DFT results

Calculations on a complex of O on the N site and the Si vacancy in sinoite (disilicon dinitride oxide) (charge +1, atom: Si with 2 O at 1.62 to 1.63 Å and 2 N at 1.71 to 1.73 Å, 1.6 Å from the defect) with PBEsol ΔSCF on r²SCAN geometries (remark: such values missed their lab check; the frozen core may make Si's shifts 10 to 20% too large) yield a binding-energy shift of the Si 2p photoemission peak from its position in the defect-free material of 0.83 eV.
With harmonic transition-state theory on r²SCAN+rVV10//rev-vdW-DF2, we obtain for the elementary step MoCl* + H* → Mo* + HCl* on Mo5Si3(110) with Si termination (remark: the same calculation in rev-vdW-DF2 missed its lab check on barriers; the saddle is mainly another motion than the bond's breaking) a log10 of the forward rate constant in s⁻¹ at 200 °C, per site at unit coverages of -14.3, a log10 of the forward rate constant in s⁻¹ at 300 °C, per site at unit coverages of -9.3, a log10 of the forward rate constant in s⁻¹ at 400 °C, per site at unit coverages of -5.7 and a log10 of the reverse reaction rate per site in s⁻¹ at unit coverages and 300 °C of 12.9.
Calculations on O-site Cl in monoclinic zirconium(IV) oxide (charge 0, spin 1/2, on the O site with 3 Zr at a mean 2.09 Å, about C1 symmetry, nucleus: Zr with 7 O at 2.06 to 2.30 Å, 3.3 Å from the atom with the most spin) with hybrid DFT (HSE06) (remark: hardly checked against measurements for such a metal; much of the isotropic part may be the PAW potential's error; the isotropic part is numerically unsure by about 3 MHz; the orbital term is left out, and may be large; the isotropic part lacks core polarization) yield a ⁹¹Zr Fermi contact term A_iso of 4.11 MHz.
Calculations on fcc Cu(111) leads across roughly 5 Å of liquid-quenched TiN (mean of 3 small samples, listed from the bottom up, close-packed rows parallel, the two leads aligned) with r²SCAN + Landauer transport (remark: this method missed its lab check on sharp joins of pure metals; a learned potential made the glass; the film has reacted with the leads) yield a resistance–area product (RA) of 2.44 fΩ m².
Calculations on a H interstitial defect in β-moly disilicide (space group P6222) with hybrid DFT (HSE06) yield a distance between H and its nearest neighbor Si in the +1 charge state of 1.81 Å.
With r²SCAN+rVV10, we obtain for RuCp2 adsorbed on hydroxylated rutile SnO2(110), with 4.7 terminal OH and 4.7 bridging OH per nm² (molecularly adsorbed at 0.78 per nm²) (remark: the gap nearly closes, so it's sensitive to the cell and method) a smallest interatomic distance between non-bonded adsorbate H and surface Sn atoms of 3.23 Å.
With HISS, we obtain for O-site Br in baddeleyite-type hafnium(IV) oxide (O site surrounded by 3 Hf atoms averaging 2.08 Å away, m_tot(q = 0) = 1 μB, m_tot(q = -1) = 0 μB) (remark: this method missed its lab check) an acceptor level (0/1-) above Ev of 6.31 eV and an acceptor level (0/1-) below Ec of 0.26 eV.
With HSE06-D3(BJ) on r²SCAN+rVV10 geometries, we obtain for monolayer GaSe-type AlS on a polar monolayer of CuInP2S6 (√3×√3 on 1×1 cells, rotated by 30°, the polar layer strained to fit, the polar layer's dipole away from GaSe-type AlS, which lies on its side without the Cu) (remark: not checked against measurements) an electric potential of the vacuum above relative to the vacuum below of -0.495 V.
Calculations on Si nitride Si-N scission by H3PO4 (SiF3-NHSiH3 cluster, aqueous phase) (associative pathway, 3 additional explicit waters, etchant concentration 1 mol/L) with r²SCAN-D4/SMD//B3LYP-D4 (remark: this method missed its lab check; the change with temperature is unreliable; ωB97M-V's Si-N barriers are far below those from measured etch rates) yield a lg(k/s⁻¹) per bond from Eyring theory at 80 °C and c(etchant) = 1 mol/L of 7.4 and a lg(k/s⁻¹) per bond from Eyring theory at 160 °C and c(etchant) = 1 mol/L of 6.5.
Calculations on a S interstitial defect in Ta (elemental tantalum) (space group Im-3m) with RPBE + defect scattering theory yield a Δρ0/c in the dilute limit of 7.67 μΩ cm per at.%.
With scalar-relativistic MP2, we obtain for an isolated pair of neutral Cs and W atoms (lowest electronic state found, relative to the separate atoms) (remark: not checked against measurements) an interaction energy ΔE_int at 0.4 Å of 8621.3 eV, an interaction energy ΔE_int at 0.8 Å of 810.6 eV, an interaction energy ΔE_int at 0.9 Å of 505.0 eV, an interaction energy ΔE_int at 1 Å of 324.0 eV and an interaction energy ΔE_int at 1.1 Å of 211.2 eV.
Calculations on the aqueous reaction Si(NH2)F2-NH2 + HF + H3O⁺ (Si–N cleavage, silicon nitride cluster model) (extra explicit H2O: 3, etchant: 1 mol/L, preassociated, mechanism: associative) with r²SCAN-D4/SMD//B3LYP-D4 (remark: this method missed its lab check; ωB97M-V's Si-N barriers are far below those from measured etch rates) yield an activation free energy at 25 °C (largest rise from the reactants or any earlier minimum) of 72.6 kJ/mol and a lg(k/s⁻¹) per bond from Eyring theory at 25 °C and c(preassociated etchant) = 1 mol/L of 0.1.
With RPBE//r²SCAN+rVV10, we obtain for the etch step (*O)2(*S)SiF + HF(g) → (*O)(*S)SiF2 + *OH (HF breaking the Si-O back bond; S in place of one of the site's O neighbours) on α-cristobalite SiO2(101) with 4.9 Q3 silanols per nm² (1.63 nm² supercell) (remark: r2SCAN+rVV10 missed its lab check on barriers) an activation energy from the adsorbed state of 1.71 eV, a TS energy relative to separated reactants of 1.29 eV and a barrier height for the reverse reaction of 0.89 eV.
Calculations on the reaction C6H6* → cyclo[CCHCHCHCHCH]* + H* on Mo(321) with RPBE//rev-vdW-DF2 yield an Ea from the adsorbed reactant of 1.07 eV and an ETS − E(gas-phase reactant) of 0.11 eV.
Calculations on the reaction 3 Ir(CH2CHCH2)(CO)3(g) + 5 SiH4(g) → Ir3Si5(s) + 3 CH3CHCH2(g) + 9 CO(g) + 17/2 H2(g) with rev-vdW-DF2 (remark: this method missed its lab check, putting depositions too far uphill) yield an electronic energy change of the reaction, ΔE of -1.66 eV, a ΔrG at 200 °C, pi = 1 bar for every gas of -9.71 eV, a ΔrG at 300 °C, pi = 1 bar for every gas of -11.28 eV and a ΔrG at 400 °C, pi = 1 bar for every gas of -12.84 eV.
With r²SCAN+rVV10//rev-vdW-DF2, we obtain for CH3N(C)CH2CH2NC* on Al/Co-terminated CoAl(110) (remark: the same calculation in rev-vdW-DF2 missed its lab check; the slab's lower magnetic state isn't used) a formation energy (gas-phase references: CH4, NH3, H2) of 5.47 eV.
With DFT-PBEsol, we obtain for the band of the bend of CH bonded to two C (mixed with the C-C stretch of CH bonded to two C; the highest in wavenumber of 8 such; 2 modes per cell) at the reacting site after the step aniline → NHPh* + H* (aniline dissociates at a bond to H) on clean (111) surface of copper (0.9 nm² surface cell) (remark: not checked against measurements; the product may have lower forms) an infrared intensity I⊥ (per cell, field perpendicular to the surface plane) of 3.6 km/mol.
As measured, YPd3 (Pm-3m) has a = 4.068 Å (diffraction). Calculations on L12 YPd3 with DFT (r2SCAN) yield a lattice parameter a of 4.095 Å.
With dielectric-dependent range-separated hybrid r²SCAN, we obtain for a double N substitution at adjacent upper and lower S sites of an isolated 2H-WS2 monolayer (remark: such values missed their lab check) an acceptor level (0/1-) above Ev of 1.61 eV, an acceptor level (0/1-) below Ec of 1.31 eV, a (0/-1) transition level referenced to vacuum of -4.82 eV, a double acceptor level (1-/2-) above Ev of 2.42 eV, a double acceptor level (1-/2-) below Ec of 0.51 eV and a (-1/-2) transition level referenced to vacuum of -4.01 eV.
With HSE06-D3(BJ)//r²SCAN+rVV10, we obtain for the etch step (*Ge)(*GeCl)(*Si)SiCl → the surface without it + SiCl2(g) (SiCl2 leaving, with its neighbour's Cl) on Si0.5Ge0.5(100)-(2×1), with one Cl on each dimer atom (1.22 nm² cell) (remark: r2SCAN+rVV10 missed its lab check on desorption; for the first to leave a perfect terrace; one random arrangement of the alloy; other bonds change too) a ΔEr for forming the separated products of 4.55 eV.
Calculations on the band of the O-H stretch of OH bonded to Si (2 modes per cell) at the reacting site before the step O-H* + MoO2Cl2 → O-MoO2Cl* + HCl on (OH + H)/Si(100)-(2×1) with one pair on every dimer and all pairs oriented alike along the row (1.2 nm² surface cell) with DFT-PBEsol yield an avg. bond length (stretching bonds) of 0.974 Å.
Calculations on diffusion of subsurface H toward the W(110) surface (initial state: most stable subsurface site down to 2.15 Å, final state: most stable surface site, 1.8 H atoms nm⁻²) with r²SCAN+rVV10 on rescaled rev-vdW-DF2 geometries yield an overall activation energy (no ZPE) of 0.05 eV.
With r²SCAN+rVV10, we obtain for Ga-doped SrHfO3 perovskite with 1 Ga on Hf sites and 1 interstitial hydrogen per 8 f.u. (relaxed to zero stress, lowest-energy configuration sampled, SG P1) (remark: not checked against measurements) an ECN of Hf of 6, a max. Hf displacement from ideal site of 0.10 Å, an average Ga bond length of 2.004 Å, a shortest Ga bond length of 1.902 Å, an ECN of Ga of 5.6 and a max. Ga displacement from ideal site of 0.18 Å.
Calculations on W_6 cluster on the clean TiC(100) surface (lowest-lying isomer found, unreacted with the support) with RPBE (remark: the same calculation in r2SCAN+rVV10 missed its lab check) yield a cluster binding energy per atom vs. separated adatoms on the surface (positive = bound) of 1.24 eV, an energy required to detach a single atom from the cluster onto the bare surface as an isolated adatom of 1.46 eV, a formation energy per atom relative to the bulk metal of 1.83 eV, a per-atom atomisation energy of the adsorbed cluster into gas-phase atoms, leaving the clean slab of 5.83 eV and an E_frag (4 + 2 atoms, fragments adsorbed) of 2.37 eV.